Computed values

Compound  Symmetry  System  Theory  Remark  Result  experimental value
Na2Li2ZnTeO6  #12  -  r2SCAN  -  shear modulus 58 GPa; Young's modulus 141 GPa  -
Zr8Ge2C7  #166  -  r2SCAN  -  formation energy -0.86 eV/atom  -
ScPd5Ga2  #139  -  r2SCAN  -  bulk modulus 161 GPa  -
Zr8N9  P-3m1  (0001) surface  r2SCAN  -  work function 5.56 eV  -
Y3Ni2Si3  Cmcm  -  r2SCAN  -  volume 18.2 Å³/atom  -
Zr7C6Bi2  #164  -  r2SCAN  -  volume 16.4 Å³/atom  -
BaSiSe2S  Pnma  -  r2SCAN  -  density 4.31 g/cm³; energy above competing phases 64 meV/atom; cohesive energy 4.31 eV/atom  -
BaPdO2  #62  -  HSE06  -  calculated band gap 3.32 eV  -
Ta5WCrC5(20-3)  #8  -  r2SCAN  -  surface energy 1.97 J/m2  -
YCuAl  #189  -  r2SCAN  -  bulk modulus 88 GPa  -
Zn4Ti3Ge3O16(010)  #1  -  r2SCAN  -  surface energy 1.10 J/m2  -
Y3GaS6  Cmc21  -  r2SCAN  -  bulk modulus 69 GPa  -
BaCaMgH6  #146  -  an estimate of Ce³⁺'s light (r2SCAN+U ΔSCF and a learned potential's force constants, scaled to measurement)  in a strongly distorted host  estimated energy of Ce³⁺'s 5d-4f emission 1.70 eV  -
InGaTe2(10-11)  #160  -  r2SCAN+rVV10  may be polar  surface energy 0.29 J/m2  -
OsPtAg  R-3m  -  r2SCAN  -  formation energy 0.02 eV/atom  -
Bi4GeTe7  P-3m1  neutral Te vacancy, Te-rich  r2SCAN+rVV10  -  formation energy 1.62 eV  -
NbPtAl  #216  -  r2SCAN  -  volume 18.4 Å³/atom  -
Ru11TcO47Br  P1  -  optB86b-vdW  -  volume 16.3 Å³/atom  -
MnNiAl2  #164  -  r2SCAN  -  largest atomic moment 3.34 μB; magnetisation 0.00 T; size of the spin polarisation at Fermi level 0.00 %; lead of parallel spins over the best other order -142 meV per magnetic atom  Ni0.5Mn0.5Al (alloy, Pm-3m): saturation moment per atom 0.385 μB (4 K, vibrating sample magnetometry)
NaCuMgSnS4  #7  -  HSE06  -  calculated least direct gap 2.08 eV; density 3.17 g/cm³; energy above competing phases 23 meV/atom  -
NiPd5Pt2  #123  interstitial hydrogen (H_i)  r2SCAN  -  binding energy of one added H atom 0.06 eV; volume that one added H atom takes up 3.7 Å³; change of the cell's net moment with one H atom added -0.75 μB; net moment lost on adding one H atom 0.75 μB  -
CaReO4  Cmcm  -  r2SCAN  -  volume 13.0 Å³/atom  -
Ga3O4  #186  -  HSE06  -  calculated band gap 2.59 eV  -
BeZnP4  #76  -  r2SCAN  -  calculated band gap 1.39 eV  -